Computed values

C₄Br₆ (C2/m, no. 12)
functional: HSE06+D3(BJ)
V/N: 30.0 Å³ per atom

tetrafluoromethane (Cmc2₁, no. 36), at 1 GPa
functional: r²SCAN+rVV10
remark: doubtful
directional harmonic mean hole mass ⟨1/mh*⟩⁻¹: 7.973 m_e

CaPdSn2 (Cmcm), at 4 GPa
functional: r2SCAN meta-GGA
longest center-to-vertex distance in the Ca coordination polyhedron: 3.524 Å
ΔV/V0: -5.287 %

Mn3S2Te (P63mc)
functional: GAM
maximum local spin moment: 4.519 μ_B

hafnium oxysulfide (P2₁3, no. 198), +3% uniaxial strain along [001]
functional: HSE06@PBE
calculated electronic band gap: 4.02 eV

CSe2 (Cmce), at 3 GPa
functional: HISS
calculated electronic band gap: 2.03 eV

SrCuSF (P4/nmm, no. 129)
functional: HSE06 hybrid DFT
calculated electronic band gap: 2.83 eV
observed: band gap 3.1 eV

C₆H₃Cl₃ (C2/c, no. 15)
functional: TASK
directional harmonic mean hole mass ⟨1/mh*⟩⁻¹: 2.474 m_e

CoPt₃Ni₂V₃ (Imm2, no. 44)
functional: DFT (PBEsol)
V/N: 13.3 Å³ per atom

CaTiNb₂O₈ (I-4m2, no. 119)
functional: HSE06 hybrid DFT
ρ: 4.297 g/cm³
mean nearest-neighbour distance: 1.884 Å
unit-cell edge length a: 6.981 Å
c: 6.372 Å
mean bond length between the Ti site and its 8 nearest neighbours: 2.167 Å

Zr₂PdNi₃Al₂ (P3m1, no. 156)
functional: DFT (PBEsol)
formation energy: -0.68 eV/atom

Rb₂LiAsF₆ (Fm-3m, no. 225), -3.6% uniaxial strain along [001]
functional: DFT (PBEsol)
directional harmonic mean hole mass ⟨1/mh*⟩⁻¹: 2.277 m_e
E(ε) − E(0): 2.248 meV atom⁻¹
tension-positive uniaxial stress: -1.469 GPa

ScVB₂O₆ (R-3, no. 148)
functional: PET-OMat-S (machine-learned potential)
V/N: 9.9 Å³ per atom

post-aragonite calcium carbonate, at 6 GPa
functional: PET-MAD-S 1.6 (machine-learned potential)
V/N: 9.8 Å³ per atom
observed: CaCO3 (R-3c) at ambient pressure: volume 12.25 Å³/atom (295 K, diffraction)

ReMoPSb3 (Cm)
functional: r2SCAN meta-GGA
formation energy: 0.06 eV/atom

Ba₂InP₂ (Cmc2₁, no. 36)
functional: MVS
remark: doubtful
density of electronic states g(E) within roughly 0.2 eV on either side of the Fermi level: 0.280 states/eV per atom